First-principles data

formula & symmetry & method & volume [Å³ per atom] & experiment \\
\hline
ScNb$_{5}$Cu$_{3}$ & P4/nmm & r²SCAN & 16.3 & - \\
Sr$_{4}$Zr$_{3}$O$_{10}$ & Pbca & r²SCAN & 14.5 & - \\
MoC & I4$_{1}$md & r²SCAN & 10.3 & - \\
PtAlGe & F$\bar{4}$3m & PBEsol & 17.3 & - \\
SiSeS & I4$_{1}$/a & r²SCAN & 41.2 & - \\
Sc$_{3}$C$_{4}$ & P2/c & r²SCAN & 11.9 & - \\
TaS$_{2}$ & R3m & rev-vdW-DF2 & 19.1 & TaS2 (Fmm2): volume = 35.06 Å³/atom (diffraction) \\
LaSnSe & P4/nmm & rev-vdW-DF2 & 28.1 & - \\
BaLaC4 & C2/m & r²SCAN & 19.6 & - \\
ZnInGaGeN$_{4}$ & I$\bar{4}$ & HSE06 & 12.3 & - \\
Cs$_{2}$AgNbTe$_{4}$ & C2 & r2SCAN+rVV10 & 40.1 & - \\
Cs$_{2}$PbGe & I$\bar{4}$2d & r2SCANh & 43.8 & - \\
Nd2Cd6Se9 & P-31m & r²SCAN & 29.8 & - \\
InGeSe & P$\bar{3}$m1 & HSE06+D3 & 26.2 & - \\
LaSiI & P-3m1 & r²SCAN & 31.7 & - \\
Pb$_{2}$LaAl$_{3}$O$_{8}$ & Pn$\bar{3}$m & r²SCAN & 15.8 & - \\
K$_{5}$Ni$_{2}$O$_{4}$F & I4/mmm & r2SCAN+U & 19.5 & - \\
CuIrTe$_{2}$ & P$\bar{3}$m1 & PBEsol & 20.0 & - \\
Ta$_{5}$Sn$_{2}$Ge & Cmcm & r2SCAN+rVV10 & 18.4 & - \\
Ba$_{3}$ScBiSb$_{2}$ & C2/m & r²SCAN & 42.6 & - \\
ThZrNi$_{2}$InBi & Fdd2 & r²SCAN & 21.9 & - \\
KCoMn$_{2}$O$_{6}$ & P$\bar{3}$1m & r2SCAN+U & 13.4 & - \\
Fe$_{4}$GaAl$_{3}$ & Pmmm & r²SCAN & 12.8 & - \\
NbSbO$_{4}$ & C2/c & r²SCAN & 13.2 & NbSbO4 (Pna21): volume = 13.47 Å³/atom (diffraction) \\